DFT results

Compound	Space group	Case	Functional	Remark	Result	experiment
SnCuIn3	Cm	-	DFT (PBE)	-	calculated bandgap 0.00 eV	-
PdCo2NiO4	P2/m	-1.5% biaxial strain in the (100) plane	DFT (PBE)	-	distance from oxygen to the furthest atom in its first coordination sphere 1.956 angstrom; out-of-plane strain ε⊥ for the (100) orientation 1.446 %	-
SnMg3Se2Te2	Pmmm	-	DFT (PBE)	-	average volume per atom 26.2 Å3/atom	-
lithium niobate-type magnesium metatitanate	-	-	rigid-ion Morse (force field)	-	elastic stiffness constant C44 97.97 GPa; Poisson's ratio from the Hill-averaged bulk and shear moduli 0.274; longitudinal acoustic velocity (polycrystalline average) 9.266 km s⁻¹; vt (polycrystal) 5.171 km s⁻¹; Debye temperature derived from elastic moduli 788.1 K	MgTiO3 (R-3): Debye temperature = 687 K (from elastic constants, from the density and sound velocities measured by Liebermann); MgTiO3 (ilmenite structure, R-3): longitudinal speed of sound = 8.38 km/s (polycrystal), transverse speed of sound = 4.49 km/s (polycrystal)
lead(II) selenide (PbSe)	Cmcm	+2.4% strain along [100], no Poisson relaxation	DFT-LDA	-	calculated lowest direct bandgap 0.720 eV	unstrained PbSe (rocksalt, Fm-3m): smallest direct gap = 0.29 eV (300 K)
NbTiCl6	Fm-3m	under 1 GPa	PET-OMAD-S (machine-learned potential)	-	average volume per atom 26.6 Å3/atom	-
WHfS4	P-6m2	+1.6% biaxial strain in the (0001) plane	rev-vdW-DF2	-	average volume per atom 20.3 Å3/atom	-
BeGeBi2	R3m	-	DFT (PBEsol)	-	density of states N(E) averaged over approximately EF ± 0.2 eV 0.151 states/eV per atom; average Fermi velocity 6.594 10⁵ m/s	-
Y2AlSi2	Immm	+0.75% biaxial strain in the (001) plane	r2SCAN meta-GGA	-	distance from silicon to the furthest atom in its first coordination sphere 2.645 angstrom; out-of-plane strain ε⊥ for the (001) orientation -0.423 %	-
Mo3Ti2HfN6	P3m1	+1.6% (0001) biaxial strain, out-of-plane dimension fixed	PET-OMAD-S (machine-learned potential)	-	energy relative to the unstrained structure 9.592 meV per atom; mean biaxial stress (tension positive) 9.254 GPa	-
PbSi2N4	P2_1/m	-	GFN1-xTB (tight binding)	-	me* 0.62 m₀	-
Bi2TiAlO6	P4/mmm	-	DFT (PBE)	-	average volume per atom 11.8 Å3/atom	-
NaCl-type cesium chloride	-	-	MACE-MPA-0 (machine-learned potential)	without LO-TO splitting	highest optical phonon frequency at Γ 101 cm-1	CsCl (Pm-3m): highest zone-centre phonon = 101 cm⁻¹ (film, far-infrared transmission)
silicon carbide (SiC)	Fm-3m	cell parameters taken from GeC	PET-OMAD-S (machine-learned potential)	-	compression modulus 84 GPa	unstrained SiC (β (3C), F-43m): bulk modulus = 225 GPa (298 K, from elastic constants)
cubic perovskite STO	-	under 4.5 GPa	PW91	doubtful	hole effective mass (harmonic mean over directions) 1.102 m₀	-
ReNbP	Pnma	-	DFT (PBEsol)	-	density of states N(E) averaged over approximately EF ± 0.4 eV 0.719 states/eV per atom	-
Al2Cu5Pt	R-3m	under 6 GPa	r2SCAN meta-GGA	-	average volume per atom 12.2 Å3/atom	-
copper indium diselenide (CuInSe2)	P-4m2	-	r2SCAN meta-GGA	without LO-TO splitting	highest optical phonon frequency at Γ 208 cm-1	CuInSe2 (I-42d): highest zone-centre phonon = 212 cm⁻¹ (unpolarised far-infrared reflectivity)
Si2CGe	Pmn21	+0.75% biaxial strain in the (001) plane	DFT (PBEsol)	-	average volume per atom 14.9 Å3/atom	-
VWNbSi6	I4mm	-	PET-OMat-S (machine-learned potential)	-	formation energy -0.39 eV/atom	-
In3Co4Au	P-6m2	under 5 GPa	DFT (PBEsol)	-	magnetic moment per atom 0.83 μ_B/atom	-
ZrWS4	P-6m2	-	PBE+rVV10L	-	calculated bandgap 0.00 eV	-
lithium zinc phosphide (LiZnP)	F-43m	(001) biaxial strain, ε = -1%	DFT (PBEsol)	-	static k value 14.8	unstrained LiZnP (zincblende, F-43m): static permittivity = 9.6
SnNaS2	Fd-3m	-	DFT (PBE)	-	calculated bandgap 0.00 eV	-
Hf2Ge2SeS	P4mm	-	DFT-LDA	-	mass density 9.863 g cm⁻³; average nearest-neighbor distance ⟨dNN⟩ 2.648 angstrom; cell length a 3.600 angstrom; cell length c 7.968 angstrom; mean bond length between the Hf site and its 9 nearest neighbours 2.752 angstrom	-
SnSiO4	Pmn2_1	(100) biaxial strain, ε = -0.75%	DFT (PBEsol)	-	energy relative to the unstrained structure 1.615 meV per atom; mean biaxial stress (tension positive) -3.157 GPa	-
NiIrSi2	Pmm2	(001) biaxial strain, ε = +1%	DFT (PBEsol)	-	cell length a 2.935 angstrom; b-axis length 3.505 angstrom; cell length c 4.896 angstrom; mass density 10.12 g cm⁻³; average nearest-neighbor distance ⟨dNN⟩ 2.359 angstrom; shortest Ni–neighbor distance in the first coordination shell 2.297 angstrom	-
Ta2HfC2Si	P-3m1	-	PW91	-	density of states N(E) averaged over approximately EF ± 0.2 eV 0.583 states/eV per atom	-
LiNbO3	C2/m	-	DFT (PBEsol)	-	shortest Li–neighbor distance in the first coordination shell 2.035 angstrom; distance from lithium to the furthest atom in its first coordination sphere 2.072 angstrom	-
CSi7	P3m1	-	DFT (PBEsol)	-	average volume per atom 17.4 Å3/atom	-
Al2GaSc2N5	R-3m	-	DFT (PBEsol)	-	formation energy -1.37 eV/atom	-
cubic perovskite KMgF3	Pm-3m	-	GW (G0W0 from PBE)	-	calculated bandgap 11.09 eV	-